First-principles data

At the HSE level, chalcopyrite silver gallium telluride (uniaxial ε_[110] = +1%, ε_⊥ = 0) shows a mean electron mass of 0.09 m_e. At the MACE-MPA-0 (machine-learned potential) level, Y4STe5 in C2/m shows a lowest optical phonon at the zone centre (negative if imaginary) of 44.00 cm⁻¹. At the vdW-DF level, ordered In0.5Sc0.5BN2 in P3m1 shows a volume of 10.8 Å³/atom. According to rigid-ion Morse (force field), ordered Ba0.5Sr0.5ZrO3 in Imm2 has a volume of 14.5 Å³/atom. According to optB88-vdW, COTe in R3m (+1% [11-20] uniaxial strain) (remark: doubtful: the differences between the cells may be largely numerical noise or rounding) has a lowest optical phonon at the zone centre (negative if imaginary) of 66.97 cm⁻¹. According to TPSS, cubic double perovskite ScPb2TaO6 has a mean electron mass of 0.27 m_e. According to GGA-PBEsol, L10 PdHg (shear strain of +4.5% between the [100] and [001] directions) has a density of states within about 0.2 eV of the Fermi level of 0.267 states/eV per atom, a mean Fermi velocity of 9.919 10⁵ m/s, an energy relative to the unstrained cell of 8.243 meV/atom and a shear stress of 3.233 GPa. At the HSE level, MoPt2S6 in C2/m shows a net moment of 0.23 μB/atom. At the evGW0@r2SCAN level, ordered Ba0.5Sr0.5TiSn2O6 in I4mm (biaxially strained by +2% in the (001) plane, cell otherwise fixed) shows a calculated band gap of 3.29 eV. At the r²SCAN level, Cu3Ga in Fm-3m shows a bulk modulus of 148 GPa. When SiC (3C, F-43m) is measured, the Debye temperature is 1200 K. At the GGA-PBEsol level, 2H-silicon carbide in P6_3mc shows an elastic Debye temperature of 1135 K. According to rVV10, CuSnBi in R-3m has a density of states within about 0.2 eV of the Fermi level of 0.423 states/eV per atom, a shear modulus (Hill average) of 11.69 GPa, a Young's modulus (Hill average) of 32.71 GPa, an elastic constant C11 of 72.51 GPa, an elastic constant C12 of 41.40 GPa and an elastic constant C13 of 50.18 GPa. In experiments on unstrained Al2O3 (R-3c), the band gap is 9.0 eV. At the DD-r2SCANH level, θ-Al2O3 in C2/m (+2.25% shear strain between [100] and [010]) shows a calculated smallest direct gap of 8.757 eV. At the HSE level, NaLiInGaS4 in C2 shows a calculated band gap of 2.73 eV. According to AM05, SnSi4CGe4 in I-4m2 (+2.25% shear strain between [110] and [001]) has a density of states within about 0.2 eV of the Fermi level of 0.161 states/eV per atom. According to SOGGA, HfSnS4 in P2/m (in the unit cell of SnPtS4) has a density of states within about 0.2 eV of the Fermi level of 0.079 states/eV per atom.